Q: What does DFT-PBE give for CuCoPtNi in Pmmm (-1.5% biaxial strain in the (100) plane)?
A: The DOS at the Fermi level is 1.265 states/eV per atom, the mean Fermi velocity ⟨v$_{F}$⟩ is 2.753 10⁵ m/s, the spin polarization ratio near the Fermi energy is -59.79 % and the largest local magnetic moment (spin contribution) is 1.685 μB.

Q: What does DFT-PBE give for LiF in Fm-3m?
A: The cell volume per atom is 8.4 Å³/atom.
Measurements on it find a volume of 8.17 Å³/atom (diffraction).

Task: estimate the DFT-PBEsol result for Lu$_{2}$ScAlO$_{6}$ in I4/m (at 6 GPa).
Answer: cell volume per atom 10.5 Å³/atom

Task: estimate the PET-MAD-S 1.6+D3(BJ) (machine-learned potential) result for LaScSi2O7 in C2 (+0.8% biaxial strain in the (010) plane).
Answer: cell volume per atom 12.7 Å³/atom

Task: estimate the PET-OMat-S (machine-learned potential) result for vacancy-ordered double perovskite Cs2SnBr6 in Fm-3m.
Answer: minimum optical phonon frequency ω$_{min}$ at the Γ point (imaginary modes negative) 19.40 cm^-1

Q: What does DFT-r2SCAN give for Mg3Zn2O5 in R-3m (-4.5% biaxial strain in the (0001) plane)?
A: The calculated E$_{g}$ is 3.06 eV.

Task: estimate the DFT (LDA) result for cristobalite-type germanium dioxide in P4$_{1}$2$_{1}$2.
Answer: bulk modulus B 26 GPa
In the lab, GeO2 (rutile, P42/mnm) shows a bulk modulus of 258 GPa (K' fixed at 7).

Task: estimate the PBE+D3(BJ) result for silicon carbide in P3m1 (+3% biaxial strain in the (10-10) plane, other dimensions held).
Answer: CBM effective mass 0.36 mₑ
In the lab, unstrained SiC (alpha, wurtzite, P63mc) shows an electron mass of 0.6 m_e (300 K).

Q: What does GFN1-xTB (tight binding) give for ordered Cd$_{0.5}$Zn$_{0.5}$Ga$_{2}$O$_{4}$ in C2/m?
A: The bulk modulus B is 97 GPa.

Task: estimate the DFT (LDA) result for ordered Ba$_{0.25}$Sr$_{1.75}$ZnS$_{3}$ in Pm.
Answer: calculated E$_{g}$ 2.19 eV

Task: estimate the MACE-MPA-0 (machine-learned potential) result for TlGaPAs in Ima2.
Answer: bulk modulus B 58 GPa

Q: What does DFT-PBE give for fcc nickel?
A: The c$_{12}$ is 156.7 GPa, the c$_{44}$ is 129.5 GPa and the largest local magnetic moment (spin contribution) is 0.669 μB.
Experiment gives it a C12 of 147 GPa (single crystal, bulk value, ultrasonic), a C44 of 118 GPa (fcc, single crystal) and an ordered moment of 0.6 μB (for Ni, reduced to saturation at 0 K).

Q: What does SevenNet-l3i5 (machine-learned potential) give for MgCuP in Pnma (+2% biaxial strain in the (100) plane, other dimensions held)?
A: The total energy per atom referenced to zero strain is 8.420 meV atom⁻¹ and the average in-plane stress (tensile positive) is 4.279 GPa.

Task: estimate the DFT-PBEsol result for NbMo$_{7}$N$_{8}$ in P3m1 (-1% uniaxial strain along [0001]).
Answer: cell volume per atom 9.9 Å³/atom

Task: estimate the DFT-PBEsol result for ScAl$_{3}$C$_{3}$ in P6$_{3}$/mmc (+1% uniaxial strain along [0001]).
Answer: minimum optical phonon frequency ω$_{min}$ at the Γ point (imaginary modes negative) 76.21 cm^-1

Task: estimate the DFT-r2SCAN result for Ge$_{2}$GaSbTe$_{5}$ in Cm (remark: doubtful: the gap is so narrow that the bands may be inverted).
Answer: harmonic average of the effective mass of holes over crystal directions 0.158 mₑ

Task: estimate the r2SCANh result for strontium titanate in P4mm (at 20 GPa).
Answer: calculated direct gap E$_{g}$,dir 3.574 eV
Measurements on SrTiO3 (cubic perovskite) at ambient pressure find a smallest direct gap of 3.75 eV (298 K, Gamma-Gamma).

Task: estimate the WC result for boron nitride in F$\bar{4}$3m.
Answer: CBM effective mass 0.38 mₑ

Task: estimate the DFT-HSE06 result for CdSnCl$_{4}$ in C2/m (on the lattice of PbSnCl4).
Answer: calculated E$_{g}$ 3.87 eV

Task: estimate the DFT (LDA) result for Pb2GeSi5 in Cm (remark: doubtful: it includes the strain energy of another functional's geometry).
Answer: formation energy 0.29 eV atom⁻¹

Task: estimate the SCAN result for a two-dimensional (2D) nanosheet of BiSbS$_{3}$ (+1.5% biaxial strain in its plane) (remark: doubtful).
Answer: E$_{vac}$ − E$_{VBM}$ 6.36 eV

Task: estimate the DFT (LDA) result for ordered TiSi$_{0.5}$Ge$_{0.5}$ in Pmmm (-2.4% biaxial strain in the (100) plane).
Answer: cell volume per atom 14.1 Å³/atom

Task: estimate the DFT-PBE result for chalcopyrite magnesium silicon arsenide.
Answer: cell volume per atom 24.1 Å³/atom

Task: estimate the DFT (LDA) result for HfTi7N8 in P2/m (-0.5% biaxial strain in the (100) plane).
Answer: DOS within ~0.4 eV of E$_{F}$ 0.380 states/eV per atom, total energy per atom referenced to zero strain 0.997 meV atom⁻¹ and average in-plane stress (tensile positive) -3.341 GPa